Simulation summary

[GGA-PBEsol] Au2Al2GeO6 (C2/m): directionally averaged hole effective mass (harmonic mean) = 1.823 mₑ
[HSE] TiPd2O6 (P-31m, #162): average volume per atom = 10.2 Å^3/atom
[PET-OMAD-S (machine-learned potential)] In2O3 (C2/m, #12), external pressure of 8 GPa: average volume per atom = 11.8 Å^3/atom; vs measured: In2O3 (R-3c) at ambient pressure: volume 12.61 Å³/atom (diffraction)
[vdW-DF2] CrPt4AuP (P4/mmm, #123): magnetic moment per atom = 0.56 μB per atom
[HSE06+D3(BJ)] alpha-tetrathiafulvalene (C6H4S4) (P2_1/c, #14), external pressure of 8 GPa: theoretical E_g = 1.50 eV
[optB88-vdW] Ga5AlP2As4 (Pmm2, #25): conduction-band effective mass = 0.06 mₑ
[PBEsol+D3(BJ)] Bi2Se3 (P31c), +2% biaxial strain in the (10-10) plane, other dimensions held: conduction-band effective mass = 0.27 mₑ; vs measured: unstrained Bi2Se3 (R-3m): electron mass 0.155 m_e
[r²SCAN] ZrFeRhTl (F-43m, #216): ΔE_f = -0.08 eV atom⁻¹
[MS1] LiBGeS4 (C2, #5) (remark: doubtful): directionally averaged hole effective mass (harmonic mean) = 0.833 mₑ
[GGA-PBEsol] Li2PbF6 (P321, #150): theoretical E_g = 3.41 eV
[PET-OMat-S (machine-learned potential)] CoNi3Cu2 (P3m1, #156) (remark: without LO-TO splitting): maximum zone-center phonon frequency (no LO-TO splitting) = 289 cm⁻¹
[SOGGA] IrNi5Cu4 (P4/mmm, #123): average DOS within approximately ±0.2 eV of the Fermi level = 1.382 states/eV per atom